Computed values

r²SCAN+rVV10 predicts that NiSi3P4 (I-42m) has a cell volume per atom of 17.2 Å3/atom. When NiSi3P4 (I-42m) is measured, the volume is 17.22 Å³/atom (diffraction).
r2SCAN predicts that ScWN₃ (C2/c) has a cell volume per atom of 14.0 Å3/atom.
PBEsol predicts that Ti₃Zn₂Ga (Cmmm) has a cell volume per atom of 14.9 Å3/atom.
r2SCAN predicts that CePt₂Be₂N (I4/mmm) has a cell volume per atom of 14.1 Å3/atom.